First-principles data

4H-silver | EAM (force field) | cell volume per atom: 17 A^3/atom [expt.: volume 18.04 Å³/atom (diffraction)]
rhombohedral W3Nb2 [R-3m, rhombohedral] | PBEsol | ρλ perpendicular to the c-axis: 8.403 10⁻¹⁶ Ω m² | ρ0 × λ (∥ c): 8.031 10⁻¹⁶ Ω m² | polycrystalline Poisson's ratio ν (Hill average): 0.325 | isotropic aggregate VP: 5.166 km/s | vt (polycrystal): 2.630 km/s | Debye temperature (elastic): 345.9 K